formula; symmetry; case; theory; result; observed
Sr2ZrTiO6; Fm-3m; -; TPSS; theoretical smallest direct gap 2.514 eV; -
tetragonal Sr6CN2Te; No. 123; -; GGA-PBE; formation energy from the elements -0.34 eV atom⁻¹; -
ordered Hf0.5Zr0.5Se2; -; nanosheet, +3% equibiaxial in-plane strain; optB88-vdW; E_vac − E_VBM 6.11 eV; -
tetragonal Ag2LaLi; No. 123; uniaxial [110] strain of +0.8%; rSCAN; "electronic density of states near the Fermi level (within about 0.2 eV) 0.642 states/eV per atom; average v_F 5.303 10⁵ m/s; E_strained − E_unstrained 0.091 meV/atom; stress along the uniaxial loading direction (positive for tension) 0.183 GPa"; -
antifluorite dicalcium stannide; -; -; DFT-LDA; formation energy from the elements -0.66 eV atom⁻¹; -
cubic barium zirconate; -; -; PET-OMat-S (machine-learned potential); atomic volume 15.2 A^3/atom; volume 14.73 Å³/atom (diffraction)
tetragonal ordered Sc0.5Al0.5N; No. 123; -2% isotropic strain within the (110) plane; PET-OMat-S (machine-learned potential); atomic volume 9.9 A^3/atom; -
cubic KBr (potassium bromide); No. 221; -; r²SCAN; B_0 19 GPa; bulk modulus 17 GPa (CsCl structure, high-pressure phase, equation-of-state fit extrapolated to zero pressure, high-pressure X-ray diffraction)